Calculated properties

## plutonium(III) oxysulfide (space group P-3m1), +2.4% strain along the [0001] axis, no transverse cell relaxation
HSE12s results
net magnetic moment μ: 2.00 Bohr magnetons per atom

## wurtzite CdSe (space group P63mc), -2.4% uniaxial strain along [1-100]
MACE-MPA-0+D3(BJ) (machine-learned potential) results
V/N: 28.8 Å^3/atom
lab value: unstrained CdSe (P63mc): volume = 28.05 Å³/atom (diffraction)

## Si4CGe3 (space group P3m1)
MS1 results
heat of formation: 0.31 eV atom⁻¹

## CdZn5S6 (space group R3), +1.5% axial strain in the [11-20] direction
r²SCAN results
directionally averaged hole effective mass (harmonic mean): 0.502 m_0
energy difference ΔE with respect to the unstrained lattice: 1.166 meV atom⁻¹
axial stress under uniaxial loading (tensile positive): 1.297 GPa

## Ag3AlF8 (space group C222)
PET-MAD-S 1.6 (machine-learned potential) results
remark: without LO-TO splitting
highest-frequency Γ mode without LO–TO splitting: 628 1/cm

## ordered Sr1.5Ca1.5Sn5 (space group C2)
GGA-PBEsol results
theoretical electronic band gap: 0.00 eV

## KVS2 (space group R3m)
GGA-PBEsol results
D_calc: 3.219 g/cc
⟨dNN⟩: 2.591 Å
lattice constant a: 3.591 Å
lattice parameter c: 21.37 Å
average nearest-neighbor distance at the 6-coordinate K site: 3.077 Å

## NaTbSe2 (space group R-3m), +1.5% biaxial strain in the (11-20) plane
MACE-MPA-0 (machine-learned potential) results
energy difference ΔE with respect to the unstrained lattice: 2.705 meV atom⁻¹
average in-plane stress (σxx + σyy)/2 (tensile > 0): 1.067 GPa

## CaMg2S3 (space group C2/m)
GGA-PBEsol results
V/N: 19.0 Å^3/atom

## GeSi2O6 (space group C222), +1.6% biaxial strain in the (001) plane, other dimensions held
r²SCAN results
remark: doubtful
directionally averaged hole effective mass (harmonic mean): 2.855 m_0

## TiNbNi2Cd2 (space group P-3m1)
GGA-PBEsol results
V/N: 15.1 Å^3/atom

## copper germanium sulphide (space group Cm), chemically ordered, Cm
GGA-PBEsol results
theoretical electronic band gap: 0.00 eV
lab value: Cu2GeS3 (Cc): band gap = 1.59 eV (exciton photoluminescence)

## ZrNiSi3 (space group Cmmm)
optB86b-vdW results
remark: doubtful: it includes the strain energy of another functional's geometry
heat of formation: -0.62 eV atom⁻¹

## γ-TeO2 (space group P212121), +6.75% shear strain between [010] and [100]
r²SCAN results
theoretical minimum vertical band gap: 3.594 eV
lab value: unstrained TeO2 (alpha-TeO2 (paratellurite), P41212): smallest direct gap = 3.79 eV (powder, diffuse reflectance spectroscopy)

## Ta6Pt7 (space group R-3m)
AM05 results
electronic DOS in a window of about ±0.4 eV centered on the Fermi energy: 0.775 states/eV per atom

## CsTiI3 (space group P6_3/mmc), biaxial ε∥ = +2%, (10-10) plane
PBEsol+SOC results
net magnetic moment μ: 0.28 Bohr magnetons per atom